Computed values

- orthorhombic C6H12Cl2GeSe2 (Cmc21, No. 36): r2SCAN+rVV10 (remark: without LO-TO splitting) maximum zone-center phonon frequency (no LO-TO splitting) 3107 cm^-1
- monoclinic ZrSnGe2O7 (C2, No. 5): r²SCAN (remark: has imaginary modes; without LO-TO splitting) maximum zone-center phonon frequency (no LO-TO splitting) 888 cm^-1
- orthorhombic CaYAgTeSe2 (Cmcm, No. 63): r2SCAN+rVV10 (remark: has imaginary modes; without LO-TO splitting) maximum zone-center phonon frequency (no LO-TO splitting) 206 cm^-1
- orthorhombic germania (Ima2, No. 46): r²SCAN (remark: without LO-TO splitting) maximum zone-center phonon frequency (no LO-TO splitting) 1002 cm^-1; vs experiment: GeO2 (rutile-type, P42/mnm): highest zone-centre phonon 873 cm⁻¹ (300 K, micro-Raman spectroscopy)
- monoclinic AgP3S6 (P2/c, No. 13): r2SCAN+rVV10 (remark: has imaginary modes; without LO-TO splitting) maximum zone-center phonon frequency (no LO-TO splitting) 655 cm^-1
- rhombohedral NiScF6 (R-3, No. 148): r2SCAN+U (remark: without LO-TO splitting) maximum zone-center phonon frequency (no LO-TO splitting) 625 cm^-1
- rhombohedral GaRhF6 (R-3, No. 148): r²SCAN (remark: without LO-TO splitting) maximum zone-center phonon frequency (no LO-TO splitting) 637 cm^-1
- orthorhombic ordered Mg0.5Zn0.5Se (Pmn21, No. 31): r2SCAN+rVV10 (remark: without LO-TO splitting) maximum zone-center phonon frequency (no LO-TO splitting) 304 cm^-1
- trigonal CaScIrO6 (P-31c, No. 163): r²SCAN (remark: without LO-TO splitting) maximum zone-center phonon frequency (no LO-TO splitting) 735 cm^-1
- monoclinic Ba2ZnAsN (P21/m, No. 11): r2SCAN+rVV10 (remark: without LO-TO splitting) maximum zone-center phonon frequency (no LO-TO splitting) 552 cm^-1
- monoclinic KGaI4 (P21/c, No. 14): r2SCAN+rVV10 (remark: without LO-TO splitting) maximum zone-center phonon frequency (no LO-TO splitting) 230 cm^-1
- BaGe7P12 (R-3): r²SCAN (remark: without LO-TO splitting) maximum zone-center phonon frequency (no LO-TO splitting) 441 cm^-1